Compound, Space group, System, Theory, Remark, Result, observed
lithium iron oxide (LiFeO3), R-3, "Mn-on-Fe substitution (MnFe), 1 in 8", HSE, -, computed widest gap near the Fermi level 1.715 eV; computed gap between filled and empty levels 0.674 eV; net spin moment of the cell 1 μB; largest spin moment on one atom 2.767 μB, -
Ti3IrO, Cmcm, -, EV93, -, computed band gap 0.0 eV, -
intermetallic Ta7Nb9, Pm-3m, "neutral Nb vacancy (VNb) (next to 8 Nb), 32-atom cell, Nb-rich", GGA-PBEsol, -, defect formation energy 2.7 eV, -
A15 V3Au, -, "Cr-on-vanadium substitution (Cr(V)), 1 in 24", DFT-LDA, doubtful: it includes the strain energy of another functional's geometry, substitution energy 0.5 eV, -
intermetallic ZrPtPd2, P4/mmm, -, r²SCAN, -, volume 16 Å³ per atom, -
LiNbO3-type ZnSnO3, R3c, "Br substituting for O, 1 in 24", HSE, -, computed widest gap near the Fermi level 2.419 eV; computed gap between filled and empty levels 0.000 eV, undoped ZnSnO3 (R3c): band gap 3.4 eV
Ti2Ni2GeSi, Pmc21, -, GGA-PBEsol, -, bulk modulus 181 GPa, -
iridium silicide (Ir2Si), Pnma, -, N12, -, energy of formation -0.6 eV per atom, -
intermetallic Hf2NbAl, P4/mmm, -, r²SCAN, -, lattice constant a 4.427 Å; lattice constant c 3.932 Å, -
intermetallic Mo2RhNi, I4/mmm, -, r²SCAN, -, energy of formation 0.0 eV per atom, -
cubic Laves phase NbCo2, -, "Sb-on-Nb substitution (SbNb), 1 in 8", r²SCAN, -, density of states within about 0.4 eV of the Fermi level 1.367 states/eV per atom, -
yttrium manganese copper carbide (Y2MnCuC), P4/mmm, -, GGA-PBEsol, not the ground state, density of states within about 0.4 eV of the Fermi level 0.806 states/eV per atom; spin polarisation near the Fermi level -44.30 %; largest spin moment on one atom 1.518 μB, -
intermetallic Mg4PdBi, C2/c, -, GGA-PBEsol, -, volume 22 Å³ per atom, -
intermetallic BaMg2AgZn(100) surface, I4mm, 6.8 Å film, r²SCAN+SOC, doubtful, density of states within about 0.2 eV of the Fermi level 0.741 states/eV per atom, -
intermetallic CaCoGa6, P4/mmm, "neutral Ga vacancy (VGa) (9-fold site), 32-atom cell, from the pure elements", GGA-PBEsol, -, defect formation energy 1.5 eV, -
HfTiAsP, P-3m1, -, r²SCAN, -, energy of formation -1.3 eV per atom, -
intermetallic SrMgAl3, I-4m2, "neutral Mg self-interstitial (Mg(i)), 45-atom cell", optB88-vdW, -, density of states within about 0.4 eV of the Fermi level 0.317 states/eV per atom, -
rubidium sodium arsenide (Rb2NaAs), P63/mmc, "(10-10)-oriented surface, 9.3 Å film", HSEsol, -, ionization potential 2.4 eV, -
neptunium(III) iodide, Cmcm, "2D sheet, 1 layer", r²SCAN+D3(BJ), -, cleavage energy 0.3 J/m², -
niobium tungsten vanadium carbide (Nb3WV2C6), Pm, "neutral Nb vacancy (Vac(Nb)) (site 3 of 3), 24-atom cell", HISS, -, density of states within about 0.4 eV of the Fermi level 0.251 states/eV per atom, -
Cd3S2Se, P63mc, "(10-10) surface, 7.3 Å film", r²SCAN, -, computed band gap 1.8 eV, -
intermetallic La2RhSn4(010) surface, Amm2, 11.5 Å film, SevenNet-0 (machine-learned potential), -, surface energy 0.8 J/m², -
intermetallic Au3Cu, Pmmn, -, PET-OMat-S (machine-learned potential), -, volume 17 Å³ per atom, Au3Cu (Pm-3m): volume 17.07 Å³/atom (diffraction)
InGa4N4Sb, Cm, -, r²SCAN, doubtful, density of states within about 0.4 eV of the Fermi level 0.109 states/eV per atom, -
vanadium telluride (V3Te2), I4/mmm, "neutral Te vacancy (Vac(Te)), 25-atom cell", SOGGA, -, density of states within about 0.4 eV of the Fermi level 0.782 states/eV per atom, -
lanthanum zirconium oxide (La4Zr3O12), R-3, "Cl-on-O substitution (ClO) (4-fold site), 1 in 24", r²SCAN, -, largest spin moment on one atom 0.134 μB, -
Cd4S3Se, P-4m2, "neutral Cd vacancy (next to 2 S and 2 Se), 32-atom cell", r²SCAN+D4, "doubtful: the moment doesn't fit the electron count, so bands are partly filled on this k-mesh", net spin moment of the cell 0.741 μB; largest spin moment on one atom 0.172 μB, -
CaRhAsF, P4/nmm, -, r²SCAN+D3(BJ), -, energy of formation -2.2 eV per atom, -
intermetallic RuPb8, P-62m, -, r²SCAN, -, elastic constant C33 57.94 GPa; elastic constant C44 13.75 GPa; Poisson's ratio (Hill average) 0.405; longitudinal speed of sound in a polycrystal 2.229 km/s; transverse speed of sound in a polycrystal 0.890 km/s; elastic Debye temperature 98.19 K, -
Lu2Cu2SrPbSe6, Amm2, -, GGA-PBEsol, -, volume 23 Å³ per atom, -
TiVO4, Pmma, -, WC, -, computed band gap 0.0 eV, -
CuAsO4(110) surface, I41md, 9.0 Å film, v2-sregTM, -, electron affinity 7.5 eV, -